Calculations on CoSbS in P213, cubic ((001) plane strained biaxially by -0.8%) with MACE-MPA-0+D3(BJ) (machine-learned potential) (remark: without LO-TO splitting) yield a maximum zone-center phonon frequency (no LO-TO splitting) of 338 cm^-1. Calculations on CrMoC2 in Pmm2 with SevenNet-l3i5 (machine-learned potential) (remark: without LO-TO splitting) yield a maximum zone-center phonon frequency (no LO-TO splitting) of 627 cm^-1. With PBE+D3(BJ), we obtain for demicheleite-(I) (BiSI) ([010] axis strained uniaxially by +3%) (remark: without LO-TO splitting) a maximum zone-center phonon frequency (no LO-TO splitting) of 284 cm^-1. When BiSI (Pnma) is measured, the highest zone-centre phonon is 284 cm⁻¹ (film, Raman). With MACE-MPA-0 (machine-learned potential), we obtain for BeHg2S2Se in P3m1, trigonal (remark: without LO-TO splitting) a maximum zone-center phonon frequency (no LO-TO splitting) of 560 cm^-1. Calculations on ordered InP0.5As0.5 in P-4m2, tetragonal with RPBE (remark: without LO-TO splitting) yield a maximum zone-center phonon frequency (no LO-TO splitting) of 268 cm^-1. Calculations on HfSi4C5 in R3m, rhombohedral with PET-OMat-S (machine-learned potential) (remark: without LO-TO splitting) yield a maximum zone-center phonon frequency (no LO-TO splitting) of 885 cm^-1. With vdW-DF-cx, we obtain for Sc2AlN3 in I-4m2, tetragonal (remark: without LO-TO splitting) a maximum zone-center phonon frequency (no LO-TO splitting) of 699 cm^-1. Calculations on rock-salt GaAs in Fm-3m, cubic with MACE-MPA-0 (machine-learned potential) (remark: without LO-TO splitting) yield a maximum zone-center phonon frequency (no LO-TO splitting) of 107 cm^-1. In experiments on GaAs (F-43m), the highest zone-centre phonon is 269.1 cm⁻¹ (polycrystal, 295 K, micro-Raman). With PBEsol, we obtain for HInO2 in Pnnm, orthorhombic (constrained to the HGaO2 lattice) (remark: without LO-TO splitting) a maximum zone-center phonon frequency (no LO-TO splitting) of 1696 cm^-1. With r2SCAN, we obtain for a nanosheet of WTe2 (remark: without LO-TO splitting) a maximum zone-center phonon frequency (no LO-TO splitting) of 247 cm^-1. Calculations on CoCu2Pd3In6 in P2/m, monoclinic with PET-OMat-S (machine-learned potential) (remark: without LO-TO splitting) yield a maximum zone-center phonon frequency (no LO-TO splitting) of 232 cm^-1. Calculations on AlBN2 in R3m, rhombohedral ((0001) plane strained biaxially by +2%, remaining dimensions unchanged) with SevenNet-l3i5 (machine-learned potential) (remark: without LO-TO splitting) yield a maximum zone-center phonon frequency (no LO-TO splitting) of 974 cm^-1. With MACE-MPA-0 (machine-learned potential), we obtain for SiGe2P4 in P21/m, monoclinic (remark: without LO-TO splitting) a maximum zone-center phonon frequency (no LO-TO splitting) of 452 cm^-1. With SevenNet-0 (machine-learned potential), we obtain for PdNiSn2 in P-3m1, trigonal (remark: without LO-TO splitting) a maximum zone-center phonon frequency (no LO-TO splitting) of 189 cm^-1. Calculations on SrSi2 in P-3m1, trigonal with PET-OMAD-S (machine-learned potential) (remark: without LO-TO splitting) yield a maximum zone-center phonon frequency (no LO-TO splitting) of 426 cm^-1. Calculations on YScN2 in I41/amd, tetragonal with PBEsol (remark: without LO-TO splitting) yield a maximum zone-center phonon frequency (no LO-TO splitting) of 482 cm^-1. With PBE, we obtain for ordered In0.5Ga0.5As in P-4m2, tetragonal (constrained to the InGaP2 lattice) (remark: without LO-TO splitting) a maximum zone-center phonon frequency (no LO-TO splitting) of 274 cm^-1. With PET-OMat-S (machine-learned potential), we obtain for cubic GaN (at p = 3 GPa) (remark: without LO-TO splitting) a maximum zone-center phonon frequency (no LO-TO splitting) of 526 cm^-1. Measurements on GaN (F-43m) at ambient pressure find a highest zone-centre phonon of 552 cm⁻¹. Calculations on Ag3PbP7 in P21/m, monoclinic with PET-OMat-S (machine-learned potential) (remark: without LO-TO splitting) yield a maximum zone-center phonon frequency (no LO-TO splitting) of 447 cm^-1. With PET-OMat-S (machine-learned potential), we obtain for zinc-blende CdSe in F-43m, cubic ((111) plane strained biaxially by -0.75%) (remark: without LO-TO splitting) a maximum zone-center phonon frequency (no LO-TO splitting) of 158 cm^-1. When unstrained CdSe (zincblende, F-43m) is measured, the zone-centre TO phonon is 169 cm⁻¹ (300 K). With PET-OMat-S+D3(BJ) (machine-learned potential), we obtain for Sc2PCl2Br in P2/m, monoclinic (remark: without LO-TO splitting) a maximum zone-center phonon frequency (no LO-TO splitting) of 430 cm^-1. Calculations on LaLuAl2O6 in P-3m1 with MACE-MPA-0 (machine-learned potential) (remark: without LO-TO splitting) yield a maximum zone-center phonon frequency (no LO-TO splitting) of 831 cm^-1. Calculations on Mo2Zr2TiN5 in R-3m, rhombohedral with MACE-MPA-0 (machine-learned potential) (remark: without LO-TO splitting) yield a maximum zone-center phonon frequency (no LO-TO splitting) of 466 cm^-1. Calculations on ordered ZnS0.5Te0.5 in P-4m2, tetragonal with Stillinger-Weber (force field) (remark: without LO-TO splitting) yield a maximum zone-center phonon frequency (no LO-TO splitting) of 423 cm^-1.